Simulation summary

* Au2In2Bi (P-3m1): rMS-RPBEl mean density of states in a window of roughly ±0.4 eV centred on EF 0.403 states/eV per atom
* USbTe (P4/nmm): PBEsol mean density of states in a window of roughly ±0.4 eV centred on EF 2.162 states/eV per atom, electron spin polarization in an energy window around EF 86.38 %, largest local magnetic moment (spin contribution) 2.280 μ_B [experiment: ordered moment = 1.93 μB (tetragonal P4/nmm, single crystal, for U, magnetization)]
* Y2FeAu (P4/mmm): LDA (VWN) mean density of states in a window of roughly ±0.4 eV centred on EF 0.859 states/eV per atom
* TaNbS4 (P3m1), 2 + 2 superlattice: rVV10 mean density of states in a window of roughly ±0.4 eV centred on EF 0.578 states/eV per atom, Voigt–Reuss–Hill shear modulus 32.64 GPa, VRH Young's modulus 80.97 GPa, highest Γ-point phonon frequency of the simulation cell 389.0 1/cm, VRH Poisson's ratio 0.240
* SrNi2Ge (R-3m): AM05 mean density of states in a window of roughly ±0.4 eV centred on EF 0.633 states/eV per atom
* HfZr2Pt3 (Immm): vdW-DF2 mean density of states in a window of roughly ±0.4 eV centred on EF 0.734 states/eV per atom
* Ni2Al3 (I4/mmm): LDA mean density of states in a window of roughly ±0.4 eV centred on EF 0.280 states/eV per atom
* Cu3Ag3Al2 (P21/m), 2 + 2 superlattice: r2SCAN mean density of states in a window of roughly ±0.4 eV centred on EF 0.285 states/eV per atom
* MnCoFe6Pd2Ni2 (Pm), 1/1 superlattice: HSE06 mean density of states in a window of roughly ±0.4 eV centred on EF 0.358 states/eV per atom, electron spin polarization in an energy window around EF -45.03 %, largest local magnetic moment (spin contribution) 3.718 μ_B
* ScCuSi (Pnma): vdW-DF-cx mean density of states in a window of roughly ±0.4 eV centred on EF 0.415 states/eV per atom
* Ti4CO2N (P4/mmm), 1/1 superlattice: rMS-RPBEl mean density of states in a window of roughly ±0.4 eV centred on EF 0.510 states/eV per atom
* Mg2CrMoN4 (P-3m1), 2 + 2 superlattice: HSE06 mean density of states in a window of roughly ±0.4 eV centred on EF 0.028 states/eV per atom